Simulation summary

Rh3Al [Pm-3m]; GGA-PBEsol; intrinsic resistivity at 300 K: 20.6 μΩ·cm
Rh3Al5 [P4mm]; HSE06; DOS near E_F (about ±0.2 eV): 0.350 states/eV per atom
TiSn2Se6 [C2/m], -1% biaxial strain in the (001) plane; r2SCAN+rVV10; longest Sn bond length in the first coordination shell: 2.753 Å
PdPtIn2 [Fm-3m]; HSE06; second-order elastic constant C44: 57.79 GPa; ν_VRH: 0.387
SrZn5 [P6/mmm]; r2SCAN+SOC; E_f: -0.23 eV atom⁻¹
LaHgSbO [P4/nmm], on the lattice of LaHgAsO; HSE06; calculated band-gap energy: 0.00 eV
Rh7Ga [Fm-3m], on the lattice of Co7Ga; GGA-PBEsol (remark: doubtful); DOS near E_F (about ±0.2 eV): 0.763 states/eV per atom
AgAlSnTe2S2 [C2]; MACE-MPA-0+D3(BJ) (machine-learned potential); G_VRH: 12.56 GPa; Hill Young's modulus E_H: 33.53 GPa; max. Γ phonon freq. (computed cell): 413.2 cm-1; formation energy referenced to the I-4 phases of AgAlSnTe4 and AgAlSnS4: 23.78 meV atom⁻¹; ν_VRH: 0.335; polycrystalline longitudinal sound velocity: 3.204 km/s
AgPS [Pnma], at 3 GPa; LDA; DOS near E_F (about ±0.4 eV): 0.076 states/eV per atom
IrSiGe [Pmn21]; LDA; DOS near E_F (about ±0.2 eV): 0.330 states/eV per atom
α-Zr [P63/mmc]; SCAN; calculated band-gap energy: 0.00 eV [experiment: band gap 0 eV (a metal, no gap)]
AuVO3 [Cm]; LDA+U; m_e*: 1.16 m0
BeZnSnPbP4 [I-4], on the lattice of BeZnSnPbAs4; HSE06; calculated band-gap energy: 0.77 eV
MgCd2ZnS4 [Pm]; r²SCAN; hole effective mass (harmonic mean over directions): 0.540 m0
VW2NbC4 [Cmmm]; PET-MAD-S 1.6 (machine-learned potential) (remark: without LO-TO splitting); ω_max(Γ): 701 cm-1
Sr4AsSbBr2 [P2/m]; r²SCAN; mean electronic dielectric constant ε_∞: 5.354; directionally averaged long-wavelength refractive index: 2.314
SrZrAg2 [P4/mmm]; r²SCAN; calculated band-gap energy: 0.00 eV
NbPd6Sn [P4/mmm]; GGA-PBEsol; second-order elastic constant C33: 270.4 GPa; second-order elastic constant C44: 85.88 GPa; ν_VRH: 0.323; polycrystalline longitudinal sound velocity: 5.128 km/s; v_t (polycrystal): 2.623 km/s; Debye temperature from elastic constants: 352.1 K
BaMg2P2 [I4/mmm]; vdW-DF2; V/N: 25.3 Å^3/atom
CsRbGaInO4 [P2/m]; r²SCAN; calculated minimum direct band gap: 2.894 eV
zinc-blende aluminum nitride, -1.5% uniaxial strain along [111]; HSE06; calculated minimum direct band gap: 5.566 eV [experiment: AlN (F-43m): smallest direct gap 5.93 eV (film, spectroscopic ellipsometry)]
YPd6Sb [P4/mmm]; GGA-PBEsol; intrinsic resistivity at 300 K: 34.6 μΩ·cm
MgCdSnS3 [P3m1]; r²SCAN; hole effective mass (harmonic mean over directions): 0.566 m0
AlNbO4 (aluminum niobate) [Pnc2]; GGA-PBEsol; bulk modulus B: 200 GPa